At the HSE06 level, Ba2MnInTe5 (Cmc21, no. 36) shows a calculated energy gap of 0.00 eV. According to HSE06, CdBe2Se3 (Fdd2, no. 43) has a calculated energy gap of 3.34 eV. At the HSE06 level, Na2CeMnCl8 (P2/m, no. 10) shows a calculated energy gap of 1.50 eV. At the HSE06 level, Cs3Pr2ErTe6 (C2/m, no. 12) (remark: 4f levels left out) shows a calculated energy gap of 1.89 eV. In the lab, IrI3 (C2/m) shows a band gap of 1.49 eV (powder, 295 K, diffuse reflectance). According to HSE06, IrI3 (C2/m, no. 12) has a calculated energy gap of 2.24 eV. According to HSE06, Ag2Cu2F7 (Fd-3m, no. 227) has a calculated energy gap of 0.00 eV. Measurements on BiTaO4 (P-1) find a band gap of 3.06 eV (powder, UV-vis diffuse reflectance). At the GW (G₀W₀@r2SCAN) level, BiTaO4 (P-1, no. 2) shows a calculated energy gap of 4.50 eV. Experiment gives LiFeP2O7 (P21) an optical gap of 2.58 eV (single crystal, absorption edge in optical transmission). At the HSE06 level, LiFeP2O7 (C2, no. 5) shows a calculated energy gap of 4.06 eV. At the HSE06 level, H2I3 (Fdd2, no. 43) shows a calculated energy gap of 0.00 eV. At the HSE06 level, Tl3CeY2S6 (C2/m) shows a calculated energy gap of 2.28 eV. At the HSE06 level, Rb2NaBr3 (C2/c, no. 15) shows a calculated energy gap of 5.28 eV. At the r2SCAN+rVV10 level, CsAmI3 (Cmcm, no. 63) shows a calculated energy gap of 0.83 eV. At the r2SCAN+rVV10 level, Li2YBiTe4 (P2/m, no. 10) shows a calculated energy gap of 1.61 eV. Measurements on TiO2 (phase not stated) find a band gap of 3.03 eV (300 K). According to HSE06, ramsdellite-type TiO2 has a calculated energy gap of 4.14 eV. According to HSE06, Cs2MgSnS4 (I-4, no. 82) has a calculated energy gap of 3.64 eV. At the HSE06 level, CsFe(HPO4)F2 (C2221, no. 20) shows a calculated energy gap of 4.34 eV. According to HSE06, HfTi2Ni2Pd2As4 (Pm, no. 6) has a calculated energy gap of 0.00 eV. According to HSE06, NaCdBi (P63mc, no. 186) has a calculated energy gap of 0.00 eV. According to r2SCAN, Ca6ZnGa5 (Cmmm, no. 65) has a calculated energy gap of 0.00 eV. According to HSE06, SrMg3TiN4 (I41/a, no. 88) has a calculated energy gap of 3.60 eV. According to HSE06, Y2NiAs2 (P63/mmc) has a calculated energy gap of 0.00 eV. At the HSE06 level, C9H11BrN2O3 (P-1, no. 2) shows a calculated energy gap of 4.25 eV. According to HSE06, KMnZrSe3 (Cmcm, no. 63) has a calculated energy gap of 0.00 eV. According to HSE06, Ba2Eu2Sb2O (I4/mmm, no. 139) has a calculated energy gap of 0.28 eV.